DFT results

We ran DFT-r2SCAN on the (100) face of Cd2ZnS3 (cadmium zinc sulfide) [C2] (6.0-Å-thick slab) and found that its theoretical Eg is 2.35 eV.
When Cr on the W site (Cr(W)) (next to 4 S and 2 Se) in W2S3Se [C2/m] (1/8 substitution) is calculated with GFN1-xTB (tight binding), the theoretical widest band gap in the vicinity of the Fermi level is 0.814 eV and the theoretical E_gap (HOMO-LUMO) is 0.814 eV.
We ran TPSS on a neutral vacant C site (Va(C)) (site 2 of 3) in Ge2PbC3 [P3m1] (calculated in a cell of 24 atoms) and found that its electronic DOS in a window of about ±0.4 eV centered on the Fermi energy is 0.210 states/eV per atom.
When a neutral vacant O site (Va(O)) (next to 2 Ru) in K2RuMoO6 (potassium ruthenium molybdenum oxide) [P4/mmm] (calculated in a cell of 30 atoms) is calculated with DFT-PBE, the electronic DOS in a window of about ±0.4 eV centered on the Fermi energy is 0.364 states/eV per atom.
When ScInN2 (scandium indium nitride) [Pmmn] is calculated with DFT-PBEsol, the lattice parameter a is 3.243 angstrom, the cell length b is 4.571 angstrom, the cell length c is 6.404 angstrom, the calculated density is 6.569 g/cm³, the mean nearest-neighbour (NN) spacing is 2.237 angstrom and the min. internuclear distance is 2.198 angstrom.
We ran SevenNet-l3i5+D3(BJ) (machine-learned potential) on BaTa2O6 (barium tantalum oxide) [Pbam] (remark: without LO-TO splitting) and found that its highest optical phonon frequency at Γ is 810 1/cm.
When a 2D sheet of InS (indium sulfide) [R3m] (2-layer slab) is calculated with PET-MAD-S 1.6+D3(BJ) (machine-learned potential), the cleaving energy is 0.32 J/m².
When MoB [I41/amd] is calculated with DFT (LDA), the ΔEf is -0.57 eV/atom. In the lab, it shows a formation enthalpy of -104 kJ/mol (at 298 K).
When tetragonal MgH2 is calculated with DFT-r2SCAN, the lattice parameter a is 4.484 angstrom, the cell length c is 2.997 angstrom, the calculated density is 1.451 g/cm³, the mean nearest-neighbour (NN) spacing is 1.932 angstrom and the min. internuclear distance is 1.932 angstrom. Experiment gives MgH2 (P42/mnm) a = 4.517, c = 3.02 Å (tetragonal) and a density of 1.4 g/cm³.
When a 2D sheet of In2SeS [P21/m] (number of layers: 1) is calculated with DFT (LDA) (remark: doubtful: it includes the strain energy of another functional's geometry), the ΔEf is -0.40 eV/atom.
When a neutral O interstitial (O(i)) in MgGeN2 [P3m1] (36-atom supercell, +2% in-plane biaxial strain, (0001)-oriented in the ordered crystal's frame, pure-element reservoirs) is calculated with DFT (LDA) (remark: doubtful: it includes the strain energy of another functional's geometry), the energy of formation is -0.92 eV.
When chalcopyrite CuAlSe2 is calculated with DFT (LDA), the lattice parameter a is 5.508 angstrom and the cell length c is 10.94 angstrom. Measurements on it find a = 5.61, c = 10.92 Å (chalcopyrite, 298 K).
We ran HSE06@PBE on the (100) face of Ge4S3Se5 [C2] (10.2-Å-thick slab) and found that its theoretical Eg is 2.15 eV.
We ran DFT-PBEsol on Bi2MnFeO6 [R3] (remark: doubtful) and found that its electronic DOS in a window of about ±0.4 eV centered on the Fermi energy is 0.344 states/eV per atom and its spin polarisation of the electronic states near the Fermi level is -89.34 %.
When Bi substituting for Pb in Pb2ZrTiO6 [P4mm] (1 in 6) is calculated with DFT-r2SCAN (remark: doubtful: it includes the strain energy of another functional's geometry), the energy of substitution is 2.08 eV.
We ran PBE0 on C on the N site (C(N)) in BN [I-4m2] (1-in-16 doping, with -2% equibiaxial strain parallel to (001)) and found that its theoretical widest band gap in the vicinity of the Fermi level is 4.836 eV and its theoretical E_gap (HOMO-LUMO) is 0.000 eV. Measurements on undoped BN (phase not stated) find a band gap of 6.4 eV (300 K, indirect).